Simulation summary

* BaIr2Ga2 (P4/nmm): r²SCAN enthalpy of formation -0.53 eV/atom
* Ba3 Cd1 Nb2 O9 (#164): r²SCAN enthalpy of formation -2.98 eV/atom
* Ba1 Sb2 Zn1(410) surface (#62): r²SCAN γ$_{surf}$ 0.44 J m⁻²
* S4 Si1 Sr2 (#11): r²SCAN mean atomic volume 24.6 Å^3/atom
* Ca1 Te5 Zn4 (#119): HSE06 theoretical E$_{gap}$ 2.13 eV
* S1 Sc1 Se1 (#2): r2SCAN+rVV10 K$_{0}$ 60 GPa
* Se4 Te1 Zn5 (#156): G0W0@r2SCAN (with r2SCAN's spin-orbit coupling added) theoretical minimum direct band gap (G0W0+SOC) 1.50 eV, theoretical direct QP gap minus fundamental QP gap (G_0W_0, SOC included) 0.00 eV
* CuPt-ordered GaAlAs2 (R3m): HSE06 a-axis lattice thermal conductivity at 300 K (BTE, HSE06) 46.44 W m⁻¹ K⁻¹, HSE06-BTE κ$_{l}$ ∥ b at 300 K 46.44 W m⁻¹ K⁻¹, c-axis lattice thermal conductivity at 300 K from the Boltzmann transport equation with HSE06 39.24 W m⁻¹ K⁻¹, Λ at κ$_{cum}$/κ$_{L}$ = 0.5 (HSE06 phonon BTE, 300 K) 211.6 nm, isotopically pure mean κ$_{L}$ at 300 K (HSE06, BTE) 44.87 W m⁻¹ K⁻¹, 4ph share of the total scattering rate of heat-carrying phonons at 300 K (HSE06 phonon BTE) 9.8 % [measured: Al0.5Ga0.5As (alloy, F-43m): thermal conductivity = 11 W/(m K) (alloy)]
* Cu1 O3 Ta1 (#12): DD-r2SCANH with spin-orbit coupling smallest vertical gap relative to the band gap E$_{g}$, both from DD-r2SCANH 0.04 eV
* Cd3 S4 Zn1 (#215): HSEsol mean atomic volume 23.2 Å^3/atom
* Cu2 Se1 Te2 Zr1 (#12), temperature: 300, mass of: Cu, mass: 16.0: Boltzmann equation in r2SCAN, with Cu's mass set to 16 relative coherence contribution to the lattice thermal conductivity at 300 K (BTE, r2SCAN, one element's mass changed) 1.79 %, r2SCAN BTE 4ph share of heat-carrying phonon scattering at T = 300 K with mass substitution on one element 7.0 %, mean free path above which phonons carry half of the heat at 300 K (Boltzmann transport equation, r²SCAN, altered mass for one element) 83.0 nm, κ$_{ph}$,a (300 K, r2SCAN BTE, modified mass for one atomic species) 3.47 W m⁻¹ K⁻¹, κ$_{L}$ along b at 300 K (r2SCAN, phonon BTE, modified mass for one element) 6.77 W m⁻¹ K⁻¹, lattice thermal conductivity along the c axis at 300 K (BTE, r2SCAN, one element's mass modified) 2.57 W m⁻¹ K⁻¹
* As2 Ca1 Mg1 Zn1 (#156): HSE06 theoretical E$_{gap}$ 1.60 eV
* Cu2 Se2 Si1 Te2 Zn1 (#1): r²SCAN net spin moment 0.00 μ_B/atom
* Mn1 O4 U1 (#74): r2SCAN+U mean atomic volume 13.0 Å^3/atom [measured: volume = 13.06 Å³/atom (diffraction)]
* AuZnGa (F-43m): r²SCAN net spin moment 0.00 μ_B/atom
* Sn1 Te4 Zr1 (#36): AMSET without the carriers' screening of phonons (r2SCAN's bands fitted to HSE06's, with spin-orbit coupling) AMSET electron drift mobility at T = 900 K 16 cm²/(V s), n-type PF_max at 900 K calculated with AMSET 13.0 μW/(cm K²), n-type Seebeck coefficient S (10¹⁹ cm⁻³, 900 K, AMSET) -397 uV/K, peak dimensionless figure of merit for electron carriers at 900 K with an assumed phonon thermal conductivity κ$_{ph}$ 0.87, μ$_{e}$ (AMSET, 900 K, second-best axis) 10 cm²/(V s), intrinsic electron–polar-phonon scattering rate at 900 K 120.9 per ps